First-principles data

When MgS (Fm-3m) is measured, the bulk modulus is 78.9 GPa (powder, high-pressure equation of state). We ran MACE-MPA-0 (machine-learned potential) on wurtzite MgS (started as Cmc21) and found that its bulk modulus is 55 GPa.
We ran DFT-PBEsol on trigonal YScAlN3 (space group P3m1) and found that its volume is 11 Å³/atom.